DFT results

ordered RuGe0.5Si0.5 in P4/mmm by DFT-PBE (remark: doubtful) -> mean Fermi velocity 7.765 10⁵ m/s
ordered InP0.5As0.5 in P-4m2, -1% uniaxial deformation along [001] by DFT-PBEsol (remark: without LO-TO splitting) -> top optical phonon 298 cm⁻¹
hcp Re in P6_3/mmc by rSCAN -> density of states within about 0.2 eV of the Fermi level 0.809 states/eV per atom, mean Fermi velocity 5.690 10⁵ m/s
Ca2NCl in P-3m1 by DFT-PBE -> computed smallest direct gap 2.287 eV
Al2YLaO6 in P4/mmm by DFT-r2SCAN -> volume 10.4 Å³ per atom
Zr6NiZn in Pm-3 by DFT-r2SCAN -> density of states within about 0.2 eV of the Fermi level 1.186 states/eV per atom
Y2NAs in P3m1 by DFT-PBEsol -> mean electron mass 0.30 electron masses
ordered InTe0.5Se0.25S0.25 in P3m1 by r²SCAN+D3(BJ) -> mean electron mass 0.09 electron masses
w-BN, (0001) biaxial strain, ε = -2.4% by non-SCC DFTB (tight binding) -> lowest optical phonon at the zone centre (negative if imaginary) 467.9 cm⁻¹
ordered Zr0.5Ti0.5MoSi2 in Pmm2 by RPBE (remark: doubtful: it includes the strain energy of another functional's geometry) -> energy of formation -0.30 eV per atom
SbNbAs2F2 in P-6m2 by rev-vdW-DF2 -> density of states within about 0.2 eV of the Fermi level 0.341 states/eV per atom
Ni3Pt5 in Cmm2 by MEAM (force field) -> lowest optical phonon at the zone centre (negative if imaginary) 93.03 cm⁻¹
Al2GaP3 in Cmc2_1, Cmc21-ordered, unlike-pair fraction 56% by PBE+D3 (remark: doubtful: it includes the strain energy of another functional's geometry) -> energy relative to the Cm order 0.770 meV/atom
ordered Ge0.25Si0.75O2 in Fmm2 by DFT-PBE (remark: doubtful) -> hole mass (harmonic mean over directions) 1.547 m_e
rhombohedral GeSe by r²SCAN+rVV10 (remark: without LO-TO splitting) -> top optical phonon 171 cm⁻¹ [expt.: GeSe (gamma, hexagonal layered, P63mc): highest zone-centre phonon = 269 cm⁻¹ (Raman spectroscopy)]
FeRhCa3O6 in R-3c by DFT-r2SCAN -> largest spin moment on one atom 4.010 μB